{"formula": "TaNbSiGe", "sg": "Pmm2", "xc": "HSE03", "volume per atom [Å^3/atom]": 16.3}
{"formula": "Al", "sg": "Fm-3m", "xc": "EAM (force field)", "volume per atom [Å^3/atom]": 16.6, "observed": "volume = 16.60 Å³/atom (diffraction)"}
{"formula": "Ti₂Ga intermetallic", "sg": "P6̄2m", "xc": "DFT-HSE06", "computed E_gap [eV]": 0.00}
{"formula": "MgCu₂Ga intermetallic", "sg": "P4/mmm", "xc": "DFT-HSE06", "DOS within ~0.2 eV of EF [states/eV per atom]": 0.233, "average Fermi velocity [10⁵ m/s]": 11.82, "Hill-averaged shear modulus GH [GPa]": 38.49, "Young's modulus (Voigt–Reuss–Hill average) [GPa]": 100.4, "c11 [GPa]": 162.2, "c12 [GPa]": 25.40}
{"formula": "Sr₂Al₃Ga₅S₁₄ (strontium aluminum gallium sulfide)", "sg": "P1", "xc": "optPBE-vdW", "remark": "doubtful: it includes the strain energy of another functional's geometry", "enthalpy of mixing ΔH_mix from the C2/c end members SrGa₄S₇ and SrAl₄S₇ [meV/atom]": 0.779}
{"formula": "BaSr₂Ga₄O₉ (barium strontium gallium oxide)", "sg": "R32", "case": "constrained to the BaSr₂In₄O₉ lattice", "xc": "DFT-HSE06", "computed E_gap [eV]": 2.24}
{"formula": "MoGeO2", "sg": "R-3m", "case": "-3% uniaxial strain along [11-20], other dimensions held", "xc": "HSE12s", "remark": "without LO-TO splitting", "highest Γ-point phonon frequency [cm-1]": 615}
{"formula": "RhPt2Al3", "sg": "P4/mmm", "xc": "vdW-DF3-opt1", "computed E_gap [eV]": 0.00}